Computed values

According to DFT (PBE), Al3InP2As2 (Pm) has a ΔE_mix vs. R3m In2PAs and R3m Al2PAs of 25.80 meV per atom.
At the TPSS level, Cd10SSeTe8 (Pm, #6) shows a hole effective mass (harmonic mean over directions) of 0.190 m_e.
At the PET-MAD-S 1.6 (machine-learned potential) level, the (100) surface of As2Nb (C2/m, #12) (12.3 Å film) shows a γ_surf of 1.5 J/m^2.
At the SCAN level, neutral Hf on the Ta site (HfTa) in C2HfTa (P4/mmm, #123) (32-atom cell, from the pure elements) (remark: doubtful: it includes the strain energy of another functional's geometry) shows a defect formation energy of -1.2 eV.
At the DFT (PBEsol) level, the (110) surface of L21 Co2GeZn (6.0 Å film) shows a theoretical electronic band gap of 0.0 eV.
At the DFT (PBEsol) level, the (010) surface of PdSeS (Pca21) (11.4 Å film) shows an ionization potential of 5.2 eV.
According to r2SCAN meta-GGA, periclase (MgO) has a highest Γ-point phonon frequency of the simulation cell of 559.6 cm^-1.
At the HSE06@PBE level, the (010) surface of As4Ca4GaLi (Cm, #8) (8.5 Å film) shows an EA of 3.1 eV.
At the DFT (PBEsol) level, PdPtSTe (Pmm2, #25) shows a VRH shear modulus G of 14.98 GPa and an E_Hill of 42.76 GPa.
At the SevenNet-l3i5 (machine-learned potential) level, the (100) surface of CoP (Pnma, #62) (7.5 Å film) shows a γ_surf of 1.7 J/m^2.
At the DFT (PBE) level, CaCdF4 (P4/mmm) shows a length of lattice vector a of 3.894 Å and a unit-cell edge length c of 5.505 Å.
According to DFT (PBEsol), the (110) surface of B2 NiMn (Pm-3m) (10.1 Å film) has an average nearest-neighbor distance of 2.445 Å, a z_max − z_min of the slab's atomic positions of 8.245 Å and a shortest interatomic distance d_min of 2.376 Å.
At the PBE+D3(BJ) level, Br2N2NbSc (Pmm2, #25) (remark: without LO-TO splitting) shows a highest-frequency Γ mode without LO–TO splitting of 646 cm^-1.
According to PBE+D3, neutral interstitial Si (Si(i)) in tetragonal S2Si (30-atom cell, Si-rich) (remark: doubtful: it includes the strain energy of another functional's geometry) has a defect formation energy of 2.9 eV.
At the GFN1-xTB (tight binding) level, AlGa2InP4 (C2, #5) shows a volume of 23 A^3/atom.
According to PBEsol+D3, a neutral B-on-Al antisite (site 1 of 2) in GaAl2BN4 (Aem2) (32-atom cell, from the pure elements) (remark: doubtful: it includes the strain energy of another functional's geometry) has a defect formation energy of 2.5 eV.
As measured, CrO4Re (C2/m) has an ordered moment of 1.91 μB (for Cr, 2 K, neutron powder diffraction). According to optB88-vdW, CrO4Re (P-43m, #215) has a largest atomic spin magnetic moment of 3.900 Bohr magnetons.
At the r2SCAN+D3(BJ)-ATM level, As2Br2SSe (P2_1/m, #11) shows a formation energy per atom of -0.4 eV per atom.
At the AM05 level, a neutral vacant Ga site (VGa) in Heusler GaLiPd2 (Fm-3m, #225) (32-atom cell, from the pure elements) (remark: doubtful: it includes the strain energy of another functional's geometry) shows a defect formation energy of 2.5 eV.
According to SevenNet-l3i5 (machine-learned potential), Co4Pd3 (C2/m, #12) has a formation energy per atom of 0.0 eV per atom.
According to DFT (PBE), the (100) surface of NiPdSi2 (Pmn2_1, #31) (10.1 Å film) has a γ_surf of 1.5 J/m^2.
At the DFT (PBEsol) level, the (11-20) surface of R8 Ge (17.5 Å film, hydrogen-capped) shows an electron work function of 4.2 eV.
According to HSE06 hybrid DFT, the (11-20) surface of In3PAs2 (P3m1) (8.5 Å film) has an EA of 3.7 eV.
In experiments on the (001) surface of O2Ti (P42/mnm), the ionisation energy is 7.36 eV (single crystal, (001) face, photoelectron spectroscopy). According to PW91, the (001) surface of rutile (O2Ti) (4.5 Å film) has an ionization potential of 5.5 eV.
At the DFT (PBEsol) level, MnCoSn2 (Fm-3m) (remark: not the ground state) shows a net spin moment of 0.7 μB/atom.
At the DFT (PBEsol) level, the (110) surface of fluorite-type NiSi2 (3.8 Å film) shows an average nearest-neighbor distance of 2.291 Å, a z_max − z_min of the slab's atomic positions of 2.013 Å and a shortest interatomic distance d_min of 2.291 Å.
At the r2SCAN+rVV10 level, AlGa2In3Se6 (Cm, #8) (remark: doubtful: it relaxed to a cell whose proportions differ from the given one's by over 8%) shows a formation energy per atom of -0.6 eV per atom.
At the r2SCAN+D3(BJ) level, the (11-20) surface of ScGa3C3 (P-6m2) (5.1 Å film) shows an electron work function of 3.9 eV.
According to DFT (PBE), a neutral vacant Ta site (Va(Ta)) in Si4TaTi2V (Pmm2, #25) (32-atom cell) has a mean radial displacement of the defect's first coordination shell (positive outward) of -0.032 Å and a largest host-atom relaxation distance of 0.347 Å.
In the lab, Mo0.5W0.5Se2 (monolayer, P63/mmc) shows an optical gap of 1.63 eV (monolayer, 12 K, photoluminescence). According to PBE+D3(BJ), Ta incorporated on the W sublattice (TaW) in MoSe4W (P-6m2, #187) (1 in 4) has a theoretical widest gap in the density of states around EF of 0.622 eV and a theoretical energy of the lowest unoccupied state relative to the highest occupied state of 0.000 eV.
At the vdW-DF-cx level, Mg incorporated on the Zn sublattice (MgZn) (site 1 of 2) in CdIn2O6Zn2 (R3m, #160) (1 in 8) (remark: doubtful: it includes the strain energy of another functional's geometry) shows a substitution energy E_sub of -2.6 eV.
According to rev-vdW-DF2, Sn incorporated on the Bi sublattice (SnBi) in Laves phase Bi2Cs (1 in 16) (remark: doubtful) has a N(E) within ~0.4 eV of EF of 0.369 states/eV per atom.